Calculated properties

Q: What does rev-vdW-DF2 give for CdHgTe2 (P3m1)?
A: The atomic volume is 36.7 Å³ per atom.

Task: estimate the PBEsol result for vanadium iridium silicide (V2Ir3Si) (P4/mmm).
Answer: atomic volume 13.3 Å³ per atom

Task: estimate the TM result for hafnium niobium titanium carbide (HfNbTi2C4) (Cmmm).
Answer: atomic volume 10.9 Å³ per atom

Task: estimate the MACE-MPA-0+D3(BJ) (machine-learned potential) result for Cd3S3TeZn (Pm).
Answer: atomic volume 25.9 Å³ per atom

Task: estimate the GAM result for Mg2CdBN3 (P63/mmc).
Answer: atomic volume 14.4 Å³ per atom

Task: estimate the HISS result for intermetallic VPdNi (P-6m2).
Answer: atomic volume 12.7 Å³ per atom

Task: estimate the revPBE0 result for KNa2Au3P2 (R-3m).
Answer: atomic volume 24.5 Å³ per atom

Task: estimate the r2SCAN result for intermetallic Sr2CuAl (R3m).
Answer: atomic volume 34.6 Å³ per atom

Task: estimate the HSE06 result for Bi4Cd2SiSn (I-4).
Answer: atomic volume 35.8 Å³ per atom

Task: estimate the r2SCAN+D3(BJ) result for Ga2SeS (R3m) (-0.5% uniaxial strain along [1-100]).
Answer: atomic volume 22.9 Å³ per atom

Task: estimate the BEEF-vdW result for cesium potassium palladium chloride (CsKPdCl4) (Pmmm) (biaxially strained by -3% in the (001) plane).
Answer: atomic volume 34.1 Å³ per atom

Task: estimate the PET-MAD-S 1.6 (machine-learned potential) result for intermetallic Ti2NbAl3 (Cmmm).
Answer: atomic volume 16.3 Å³ per atom

Task: estimate the r2SCAN result for strontium rhodium gold nitride (Sr2RhAuN) (P4/mmm).
Answer: atomic volume 21.9 Å³ per atom

Q: What does r2SCAN give for Cu4K4S3Se (Imm2) (biaxially strained by -1.2% in the (010) plane)?
A: The atomic volume is 21.8 Å³ per atom.

Task: estimate the PBEsol result for Y3IrPd2Al3 (P-62m).
Answer: atomic volume 19.2 Å³ per atom

Q: What does vdW-DF give for Cl5FPb2 (I4mm) (remark: doubtful: it relaxed to a cell whose proportions differ from the given one's by over 8%)?
A: The atomic volume is 38.1 Å³ per atom.

Task: estimate the LDA result for Ge3SSe3Sn (R3m).
Answer: atomic volume 21.8 Å³ per atom

Task: estimate the PBEsol result for calcium yttrium tin oxide (CaY2SnO6) (R3) (biaxially strained by +3% in the (10-10) plane).
Answer: atomic volume 14.2 Å³ per atom

Q: What does r2SCAN give for AcAgOS (P4/nmm)?
A: The atomic volume is 20.1 Å³ per atom.

Q: What does rigid-ion Morse (force field) give for lithium oxide (Li2O) (Pnma) (biaxially strained by +2.4% in the (001) plane)?
A: The atomic volume is 8.0 Å³ per atom.
In the lab, unstrained Li2O (Fm-3m) shows a volume of 8.19 Å³/atom (diffraction).

Task: estimate the r2SCAN result for tungsten aluminum antimonide (W2AlSb3) (P-4m2).
Answer: atomic volume 19.6 Å³ per atom

Task: estimate the vdW-DF-C09 result for Si2Te (Cmcm) (under an applied pressure of 2 GPa).
Answer: atomic volume 24.5 Å³ per atom

Q: What does PBEsol give for Ge2SiSn (Pm) (uniaxially strained by +2% along [010])?
A: The atomic volume is 25.1 Å³ per atom.

Q: What does PET-MAD-S 1.6 (machine-learned potential) give for LaTaO4 (Cmc21) (+3% biaxial strain in the (100) plane)?
A: The atomic volume is 14.2 Å³ per atom.
Measurements on unstrained LaTaO4 (Cmc21) find a volume of 13.72 Å³/atom (diffraction).